Calculated properties

When IrPd [P-6m2] is calculated with r²SCAN, the volume is 15 Å³ per atom.
We ran SCAN on cubic PtBiS [#198] and found that its volume is 21 Å³ per atom.
When Si3C [R3m] (at 7.5 GPa) is calculated with GGA-PBEsol, the volume is 13 Å³ per atom.
When Ti (P63/mmc) is measured, the volume is 17.66 Å³/atom (diffraction). We ran rMS-RPBEl on α-Ti and found that its volume is 17 Å³ per atom.
When trigonal K2CoO2F [#164] is calculated with HSE, the volume is 13 Å³ per atom.
When tetragonal HfCuAg [#107] is calculated with PET-OMat-S (machine-learned potential), the volume is 17 Å³ per atom.
We ran GGA-PBEsol on trigonal BaSrCu2Si2 [#164] and found that its volume is 23 Å³ per atom.
We ran GFN1-xTB (tight binding) on tetragonal Cu2ZnBr4 [#111] (at 4.5 gigapascals) (remark: doubtful: it relaxed to a cell whose proportions differ from the given one's by over 8%) and found that its volume is 24 Å³ per atom.